Calculated properties

Formula  Symmetry  Case  Theory  Remark  Result  measured
AuAg3 (0 1 0)  C2/m  5.7 Å thick  r2SCAN+D3(BJ)  -  γ_surf 1.44 J m⁻²  -
BiInO3 (0 0 1)  Pnma  11.2 Å thick  r2SCAN+rVV10  -  computed minimum vertical band gap 2.613 eV  -
Co2CuAl2 (1 1 0)  I4/mmm  8.0 Å thick  vdW-DF2  -  net spin moment 0.45 μB/atom  -
TlFeBr3 (0 0 1)  Pnma  7.5 Å thick  r2SCAN+rVV10  -  valence band maximum below the vacuum level 4.93 eV  -
SrYAgSe3  C2/m  Va_Ag^{×}, supercell size: 36 atoms, reference: pure elements  PET-OMat-S (machine-learned potential)  -  formation enthalpy 0.16 eV  -
Cs2AgBiCl6 (1 0 0)  I4/m  7.5 Å thick  DFT (PBEsol)  -  valence band maximum below the vacuum level 6.19 eV  Cs2AgBiCl6 (Fm-3m): ionisation energy = 6 eV (film, UPS)
ScTeCl  Pmmn  -  PET-MAD-S 1.6+D3(BJ) (machine-learned potential)  -  volume 28.6 Å³/atom  -
FeAl3Si2  I4cm  Co_Fe, substitution level 1/4  r2SCAN meta-GGA  doubtful  substitution energy E_sub -0.21 eV  -